With HSE06+D3(BJ), we obtain for SnTaZrTe6 (No. 156) a lowest zone-center optical phonon frequency (negative if imaginary) of 25.49 cm⁻¹.
With PBEsol+U, we obtain for MgZnHfO4 (Cm) a harmonic mean of the directional hole effective masses of 1.070 m0.
With HSE06, we obtain for Pb4SeTe3 (No. 123) (+3% biaxial strain in (110), no Poisson relaxation) a theoretical lowest direct band-gap energy E_dir of 0.856 eV, an E_strain of 20.41 meV atom⁻¹ and a mean biaxial stress (tension positive) of 2.984 GPa.
Calculations on GaSb2O4Br (No. 123) with HSE06 yield a crystallographic density Dx of 6.414 g/cm3, a mean nearest-neighbor separation of 2.285 Å, a unit-cell edge length a of 3.627 Å, a unit cell dimension c of 8.996 Å and a mean Ga-site bond distance (CN = 8) of 2.194 Å.
With GFN1-xTB (tight binding), we obtain for Al2PAs (No. 115) (uniaxially strained by -1.2% along [001]) an E_strain of 0.567 meV atom⁻¹ and an axial stress under uniaxial loading (tensile positive) of -0.694 GPa.
When unstrained MnSi (cubic B20, P213) is measured, the ordered moment is 0.4 μB (for Mn, helimagnetic ordered state). With optB86b-vdW, we obtain for B20 MnSi (No. 198) (+2.25% (001) biaxial strain) a DOS within ~0.2 eV of EF of 0.723 states/eV per atom, a spin polarization P close to the Fermi level of -45.93 % and a largest single-site spin moment (m_max) of 1.053 μB.
Calculations on Ga2In2As2PSb (No. 35) with PBEsol yield a highest Gamma-point phonon wavenumber of the calculated cell of 305.6 cm⁻¹ and an energy of mixing ΔE_mix (reference states: In2Ga2P3Sb and In2Ga2As3Sb, both in space group Cmm2) of 2.510 meV atom⁻¹.
Calculations on MgZn2BaSi2O8 (No. 147) with r2SCAN yield a lowest zone-center optical phonon frequency (negative if imaginary) of 113.8 cm⁻¹.
With r2SCAN, we obtain for AlGaInBAs4 (No. 82) an average volume per atom of 21.4 Å^3/atom.
With HSE06, we obtain for V2Ta2GeSi (No. 99) a formation energy of -0.63 eV atom⁻¹.
With PBEsol+D3, we obtain for BiSr4Te2Br (No. 139) a C33 of 75.38 GPa, a C44 of 12.01 GPa, a Poisson's ratio (Voigt–Reuss–Hill average) of 0.253, a vL (polycrystal) of 3.383 km s⁻¹, a transverse wave speed cT in a polycrystalline solid of 1.946 km s⁻¹ and a ΘD (elastic) of 196.3 K.
With PET-OMat-S+D3(BJ) (machine-learned potential), we obtain for stannite-type ZnCu2GeTe4 a formation energy of -0.11 eV atom⁻¹.
Calculations on In2C3N6 (C2/m) (+3% uniaxial strain along [100]) with PBEsol yield a theoretical VBM–CBM gap of 0.82 eV.
Calculations on NiGeO3 (R3c) (on the lattice of NiSnO3) with LDA yield a DOS within ~0.2 eV of EF of 0.178 states/eV per atom, a spin polarization P close to the Fermi level of 75.96 % and a largest single-site spin moment (m_max) of 1.510 μB.
Calculations on PbMg2GeAs4 (No. 82) with MACE-MPA-0 (machine-learned potential) yield an average volume per atom of 28.0 Å^3/atom.
As measured, CoHf (Pm-3m) has a volume of 15.84 Å³/atom (diffraction). Calculations on B2 CoHf (Pm-3m) with HSE06 yield an average volume per atom of 16.5 Å^3/atom.
Calculations on ZnPtLa (No. 187) with TM yield a formation energy of -0.74 eV atom⁻¹.
Calculations on Co3Fe6SiGe2 (No. 12) with r2SCAN+rVV10 yield a DOS within ~0.4 eV of EF of 0.683 states/eV per atom, a spin polarization P close to the Fermi level of -41.20 %, a largest single-site spin moment (m_max) of 2.831 μB and an energy of mixing ΔE_mix (reference states: Fe2CoGe and Fe2CoSi, both in space group P4/mmm) of 5.434 meV atom⁻¹.
In experiments on Bi2LaO4Cl (P21/c), the band gap is 2.79 eV (powder, optical absorption edge). Calculations on Bi2LaO4Cl (No. 123) with HSE06 yield a theoretical lowest direct band-gap energy E_dir of 2.835 eV.
With PET-OMat-S (machine-learned potential), we obtain for Ga3AlZn4La2 (No. 21) a formation energy of -0.49 eV atom⁻¹.
With PET-OMAD-S (machine-learned potential), we obtain for Ba4Zn2SbAsBi2 (No. 8) a modulus of rigidity (Hill average) of 15.66 GPa, an isotropic Young's modulus in the Voigt–Reuss–Hill (VRH) scheme of 39.35 GPa, a Poisson's ratio (Voigt–Reuss–Hill average) of 0.256, a vL (polycrystal) of 2.814 km s⁻¹, a transverse wave speed cT in a polycrystalline solid of 1.612 km s⁻¹ and a ΘD (elastic) of 162.0 K.
With r2SCAN, we obtain for Ga3Au6Nb2Ta (No. 65) a formation energy of -0.10 eV atom⁻¹.
With r2SCAN+D3(BJ)-ATM, we obtain for Ca3GeO5 (P-43m) a harmonic mean of the directional hole effective masses of 2.121 m0.
Calculations on Al2Pd3Zn (P4/mmm) with HSE06 yield a DOS within ~0.2 eV of EF of 0.277 states/eV per atom, a modulus of rigidity (Hill average) of 58.34 GPa, an isotropic Young's modulus in the Voigt–Reuss–Hill (VRH) scheme of 155.6 GPa, a C11 of 195.8 GPa, a C12 of 142.5 GPa and a C13 of 128.4 GPa.
Calculations on TaLaBa2O6 (No. 225) with PBEsol (remark: without LO-TO splitting) yield a highest phonon wavenumber at q = 0 (without LO–TO splitting) of 820 cm⁻¹.
With PBEsol, we obtain for ZrHf3Al2C2 (P3m1) (on the lattice of ZrNb3Al2C2) (remark: doubtful: the average over energy may be far from the value at the Fermi level itself, and can even change the other way) a DOS within ~0.2 eV of EF of 0.381 states/eV per atom.
With PBEsol, we obtain for AlZnPdRh (No. 99) a DOS within ~0.2 eV of EF of 0.304 states/eV per atom, a ⟨vF⟩ of 5.949 10⁵ m/s, a modulus of rigidity (Hill average) of 66.98 GPa, an isotropic Young's modulus in the Voigt–Reuss–Hill (VRH) scheme of 179.5 GPa, a C11 of 233.3 GPa and a C12 of 170.1 GPa.
With B1WC, we obtain for RuAsSe (No. 14) a theoretical lowest direct band-gap energy E_dir of 1.772 eV.
Calculations on AlZn3 (No. 139) with LDA yield an average volume per atom of 14.3 Å^3/atom.
Calculations on BiCdSbF8 (No. 8) (at the lattice parameters of MgBiSbF8) with HSE06+D3(BJ) yield a theoretical VBM–CBM gap of 5.49 eV.
With PBEsol, we obtain for Pb2SrS3 (No. 164) a lowest zone-center optical phonon frequency (negative if imaginary) of 45.97 cm⁻¹.
With r2SCAN, we obtain for KCa2InBr6 (R3) (on the lattice of KSr2InBr6) (remark: without LO-TO splitting) a highest phonon wavenumber at q = 0 (without LO–TO splitting) of 178 cm⁻¹.